DFT results

| compound | space group | theory | remark | result | lab value |
|---|---|---|---|---|---|
| ThCo3Ni2 | No. 191 | r²SCAN | - | rms group velocity of electrons at the Fermi energy 2.61 10⁵ m/s; ω_p²(majority spin) − ω_p²(minority spin) 0.0 eV² | - |
| Zn3Ga2Al | No. 194 | r²SCAN | - | net spin moment 0.00 Bohr magnetons per atom | - |
| vacancy-ordered double perovskite cesium hafnium bromide | No. 225 | r²SCAN | - | ε_elec from r2SCAN 3.31 | - |
| NaSr2Sn3 | No. 63 | r2SCAN+rVV10 | - | rms group velocity of electrons at the Fermi energy 5.29 10⁵ m/s; ω_p,min over all directions 0.60 eV; ρ × λ 54.2 10⁻¹⁶ Ω m²; product of bulk resistivity and mean free path along the most favourable axis 22.8 10⁻¹⁶ Ω m²; resistivity × electron MFP, worst axis 649.2 10⁻¹⁶ Ω m²; maximum plasma frequency over all directions 3.38 eV | - |
| Rb2Te9 | No. 5 | r2SCAN, of the electrons alone, at long wavelengths | - | birefringence magnitude 2.030; refractive index (RI) 4.122 | - |
| Ba2HgBi | No. 225 | PBEsol, quasi-harmonic to first order | - | PBEsol coefficient of linear thermal expansion (CLTE) at 300 K, averaged over the three axes 19.9 ppm/°C; average Grüneisen parameter at 300 K (PBEsol) 1.49; isochoric thermal pressure coefficient at 300 K calculated with the PBEsol functional 1.72 MPa/K | - |
| Zr5Bi3As | No. 193 | a learned potential, Reuss's bound at 300 K, on a structure that the potential relaxed and DFT didn't | - | Reuss bulk modulus at 300 K from a machine-learning interatomic potential 101.8 GPa | - |
| SrGeTeO6 | P312 | a calculation of effective masses (r2SCAN on HSE06's structure, without spin-orbit coupling) | - | hole effective mass in the lightest direction 6.20 m0; maximum eigenvalue of the hole effective-mass tensor 9.63 m0; VB1–VB2 splitting at the VBM 0.29 eV; minimum vertical separation between the two lowest conduction bands near the CBM (r2SCAN) 2.82 eV; closest approach in energy of the top valence band to the next lower band around the VBM 0.04 eV | - |
| silver bromide (AgBr) | No. 63 | r²SCAN | - | ε_inf 5.66; wavenumber of the softest optical phonon 9 cm^-1; maximum phonon frequency ω_max at Γ (with NAC) 140 cm^-1; vibrational frequency of silver moving in phase with its own copies 62 cm^-1 | AgBr (NaCl type, Fm-3m): electronic permittivity = 4.62 |
| Mg3ZrHg5 | No. 107 | r2SCAN+rVV10, from the elastic constants | - | polycrystalline longitudinal sound velocity 3.09 km/s; shear-wave speed in the polycrystal 1.46 km/s; Θ_D (elastic) 178 K | - |
| Na2Li3Hg2Bi5 | I4mm | r²SCAN | - | theoretical density 8.11 g/cm3; signed distance to the hull of all other phases (positive above) 33 meV atom⁻¹; crystal binding energy relative to isolated atoms 1.92 eV/atom; total density of states (TDOS) at E_F 0.30 per eV per atom | - |
| shandite-type Ni3In2S2 | - | r²SCAN | - | ΔH_f -0.49 eV/atom | - |
| LiAgF4 | No. 72 | r²SCAN | - | ΔH_f -1.88 eV/atom | - |
| Li2HCl3 | R-3m | HSE06 | - | calculated energy gap 7.15 eV | - |
| KBaCo2O4 | No. 82 | r2SCAN+U | - | net spin moment 0.12 Bohr magnetons per atom | - |
| BiPaO4 | No. 129 | r²SCAN | without LO-TO splitting | maximum zone-center phonon frequency (no LO-TO splitting) 613 cm^-1 | - |
| MgGa2Te2S2 | No. 166 | r2SCAN+rVV10 | - | mean atomic volume 25.9 Å^3/atom | - |
| Ti2NbO2N3 | No. 63 | r²SCAN | without LO-TO splitting | maximum zone-center phonon frequency (no LO-TO splitting) 744 cm^-1 | - |
| Bi2ScGaO6 | R3 | r²SCAN | - | calculated energy gap 3.54 eV | - |
| gamma-Sr2GeSe4 | - | PBEsol | - | mean atomic volume 28.2 Å^3/atom | volume = 28.70 Å³/atom (diffraction) |
| Ba2NiIrBr | No. 187 | r2SCAN+rVV10 | - | ΔH_f -0.93 eV/atom | - |
| germanium telluride (GeTe) | No. 36 | r2SCAN+rVV10 with independent particles and HSE06's gap | - | high-frequency dielectric constant ε_∞ in the independent-particle approximation 43.15; variation of the optical absorption onset with polarisation 0.25 eV; maximum theoretical power conversion efficiency (PCE) of a solar absorber layer 30 nm thick 17.0 %; abs. coeff. (589 nm) 129.28 per μm | GeTe (R3m): electronic permittivity = 37 (crystalline, degenerate p-type) |
| YCd3In4 | No. 123 | PBE | - | ΔH_f -0.15 eV/atom | - |
| NaAgBr2 | No. 59 | r²SCAN | - | ΔH_f -1.08 eV/atom | - |
| aluminum tantalate (AlTaO4) | No. 152 | r²SCAN | - | ε_inf 2.66 | - |
| La6PtBr10 | P-1 | r2SCAN+rVV10 | - | calculated energy gap 0.38 eV | - |
| H2B2P2O7 | No. 15 | HSE06 | - | calculated energy gap 8.25 eV | - |
| NaVWO6 | No. 2 | r²SCAN | - | ΔH_f -2.42 eV/atom | - |
| α-cesium antimony chloride | No. 164 | HSE06 | - | calculated energy gap 2.89 eV | optical gap = 3.09 eV (powder) |
| uranium oxytetrafluoride (UOF4) | No. 87 | r2SCAN+D4 | - | ΔH_f -3.45 eV/atom | UOF4 (phase not stated): formation enthalpy = -1924.6 kJ/mol (298.15 K) |
| Sc3PtBe3Si2 | P-62m | r²SCAN | - | phonon-limited resistivity at 300 K along the most conductive direction (r2SCAN) 29.38 μΩ·cm; resistivity ratio of the least conductive to the most conductive direction at the r2SCAN level 1.14; phonon contribution to the resistivity at 77 K (Ziman formula, r2SCAN meta-GGA) 2.80 μΩ·cm; temperature coefficient of the phonon-limited resistivity at 300 K 0.43 % per K; Drude relaxation time at 300 K (r2SCAN) 15.8 fs; r2SCAN plasma frequency 3.11 eV | - |
| LiScSiAs | No. 129 | anisotropic Eliashberg theory in PBEsol | - | anisotropic Eliashberg T_c 5.4 K | - |